1. LaY$_{6}$Al$_{2}$ (space group C2/m, No. 12): DFT-r2SCAN field gradient Vzz (La) -8.40 ×10²¹ V/m², field gradient's asymmetry (La) 0.31, quadrupole coupling size (La) 41.8 MHz, highest NQR line (La) 8.87 MHz, field gradient Vzz (Al) 0.27 ×10²¹ V/m², field gradient's asymmetry (Al) 0.50
2. MgZrWO6 (space group P42nm), at 300 K: DFT-r2SCAN lattice thermal conductivity (a) 3.1 W/(m K), lattice thermal conductivity (b) 3.1 W/(m K), lattice thermal conductivity (c) 2.5 W/(m K)
3. TaIrB$_{3}$ (space group Cmcm, No. 63), iridium-193 Mössbauer spectra: DFT-r2SCAN quadrupole splitting (Ir) -1.79 mm/s, field gradient Vzz (Ir) -10.7 ×10²¹ V/m², field gradient's asymmetry (Ir) 0.74
4. melt-quenched amorphous Ti–Zr–Si (57 at.% Ti, 33 at.% Zr and 10 at.% Si): DFT-r2SCAN (remark: a learned potential made the glass; the density missed its lab check) mean coordination by solid-angle shells 12.093, mean bond length by solid-angle shells 2.98 Å
5. hexagonal Y2O2S (space group P-3m1), N on O's site, in the growth that favours it most: r2SCAN with HSE06 band edges formation energy with Fermi level in mid gap 0.83 eV
6. PbI$_{2}$/SbI$_{3}$ bilayer: r2SCAN+rVV10 interface dipole -0.014 eV
7. Ti$_{3}$Au$_{2}$Ga$_{3}$ (space group Immm, No. 71): DFT-r2SCAN field gradient Vzz (Au) 8.73 ×10²¹ V/m², field gradient's asymmetry (Au) 0.56, quadrupole coupling size (Au) 115 MHz, highest NQR line (Au) 60.7 MHz
8. bixbyite indium(III) oxide, Pm-for-In substitution, Wyckoff position 24d at (0.28, 0, 0.25), chemical potential limit that minimizes the defect formation energy: r2SCAN with HSE06 band edges (remark: further charges may be stable) formation energy with Fermi level at valence band top (charge 0) 0.72 eV
9. AmPd2Au3 (space group P6/mmm): DFT-r2SCAN quadrupole coupling size (Au) 314 MHz, highest NQR line (Au) 178 MHz
10. monolayer SnO supported on Rh (110): r2SCAN+rVV10 change of vacuum level on adding the sheet -0.045 eV
11. Ni$_{5}$Pt (space group Cmmm, No. 65): r2SCAN+SOC magnetic anisotropy constant 2.37 MJ/m³, magnetic anisotropy energy 0.20 meV per magnetic atom, magnetic anisotropy field 7.9 T, magnetic hardness parameter 2.30, bound on the energy product 112 kJ/m³
12. α-GeTe (space group R3m): revTPSS isotropic shear modulus 29.8 GPa, isotropic Young's modulus 70.5 GPa, isotropic Poisson's ratio 0.184, elastic constant C11 95.8 GPa, elastic constant C12 16.2 GPa, elastic constant C13 21.7 GPa; vs measured: shear modulus = 20 GPa (resonant ultrasound spectroscopy at room temperature), Young's modulus = 50.9 GPa (resonant ultrasound spectroscopy at room temperature), Poisson's ratio = 0.27 (resonant ultrasound spectroscopy at room temperature)
13. SrCaSn (space group Pnma, No. 62), Sn self-interstitial: DFT-HSE06 (remark: further charges may be stable) transition level above valence band (+1/0) 0.34 eV, transition level below conduction band (+1/0) 0.33 eV, transition level above valence band (0/-2) 0.63 eV, transition level below conduction band (0/-2) 0.04 eV
14. β-BiFeO3 (space group Pnma): r2SCAN+SOC magnetic anisotropy constant 0.31 MJ/m³, magnetic anisotropy energy 0.11 meV per magnetic atom
15. Ti$_{4}$Co$_{3}$ (space group R-3, No. 148): r2SCAN+SOC magnetic anisotropy constant 0.0076 MJ/m³, magnetic anisotropy energy 0.0013 meV per magnetic atom
16. monolayer BiOI on Bi(01-12): r2SCAN+rVV10 with HSE06 band edges (remark: this method failed a lab check: a barrier's change between two contacts, against spectra) electron barrier -0.428 eV
17. Mg$_{2}$AuIn$_{8}$ (space group P4/mmm, No. 123), gold-197 Mössbauer spectra: DFT-r2SCAN quadrupole splitting (Au) 0.16 mm/s, field gradient Vzz (Au) 1.48 ×10²¹ V/m², field gradient's asymmetry (Au) 0.00
18. Ba$_{3}$Al$_{2}$F$_{12}$ (space group Pnnm, No. 58), Ti-for-Al substitution, in the growth limit that most favours this defect: r2SCAN with HSE06 band edges formation energy with Fermi level in mid gap 0.09 eV
19. CaIrInGa (space group Cmc2$_{1}$, No. 36), iridium-193 Mössbauer spectra: DFT-r2SCAN quadrupole splitting (Ir) 1.48 mm/s, field gradient Vzz (Ir) 9.55 ×10²¹ V/m², field gradient's asymmetry (Ir) 0.17
20. RbTcCl6 (space group R-3m): DFT-HSE06 calculated band gap 0.56 eV
21. Ca$_{3}$Ag$_{2}$AuIn$_{3}$ (space group P-62m, No. 189): DFT-r2SCAN field gradient Vzz (Au) 2.00 ×10²¹ V/m², field gradient's asymmetry (Au) 0.00, quadrupole coupling size (Au) 26.4 MHz, highest NQR line (Au) 13.2 MHz
22. benitoite-type SnBaSi3O9, antimony-for-tin substitution, at the chemical potential limit most favorable to the defect: r2SCAN with HSE06 band edges formation energy with Fermi level at valence band top (charge 0) 1.28 eV
23. BaGa$_{4}$O$_{7}$ (space group Pmn2$_{1}$, No. 31), Cl-for-O substitution, Wyckoff site 4b, x = 0.13, y = 0.72, z = 0.86: r2SCAN with HSE06 band edges (remark: further charges may be stable) transition level below conduction band (+1/-1) 0.03 eV
24. In5Ga3 (space group Cmmm): DFT-r2SCAN energy above hull 78 meV/atom
25. Mg6IrGa2 (space group P-62m): DFT-r2SCAN field gradient Vzz (Ir) -1.48 ×10²¹ V/m², field gradient's asymmetry (Ir) 0.00, quadrupole coupling size (Ir) 29.1 MHz, highest NQR line (Ir) 14.6 MHz
26. CsVP$_{2}$S$_{7}$ (space group C2, No. 5): r2SCAN+SOC magnetic anisotropy constant 0.0072 MJ/m³, magnetic anisotropy energy 0.013 meV per magnetic atom
27. monoclinic zirconium dioxide, Ge-for-Zr substitution next to a Si-for-Zr substitution: PBE0 (remark: some electrons of Ge_Zr–Si_Zr(-4) may be the host's own; some electrons of Si_Zr(-2) may be the host's own; a level of Ge_Zr–Si_Zr may be missing) binding energy (positive if they attract) (Ge_Zr(-2) + Si_Zr(-2) → Ge_Zr–Si_Zr(-4)) -0.29 eV
28. Ba$_{6}$IrPt$_{2}$ (space group R-3, No. 148): DFT-r2SCAN field gradient Vzz (Ir) -2.83 ×10²¹ V/m², field gradient's asymmetry (Ir) 0.00
29. Pd$_{5}$AuSi (space group P4/mmm, No. 123): DFT-r2SCAN field gradient Vzz (Au) 3.36 ×10²¹ V/m², field gradient's asymmetry (Au) 0.00, quadrupole coupling size (Au) 44.5 MHz, highest NQR line (Au) 22.2 MHz, field gradient Vzz (Si) 0.12 ×10²¹ V/m²
30. Zr$_{5}$CoRu$_{4}$ (space group P4/mmm, No. 123): r2SCAN+SOC magnetic anisotropy constant 0.0047 MJ/m³, magnetic anisotropy energy 0.0051 meV per magnetic atom
31. Ca$_{2}$Pt$_{2}$Au (space group Immm, No. 71), gold-197 Mössbauer spectra: DFT-r2SCAN quadrupole splitting (Au) 3.64 mm/s, field gradient Vzz (Au) 32.4 ×10²¹ V/m², field gradient's asymmetry (Au) 0.62
32. RhIrPd$_{2}$ (space group R3m, No. 160): DFT-r2SCAN field gradient Vzz (Ir) 6.93 ×10²¹ V/m², field gradient's asymmetry (Ir) 0.00, quadrupole coupling size (Ir) 137 MHz, highest NQR line (Ir) 68.3 MHz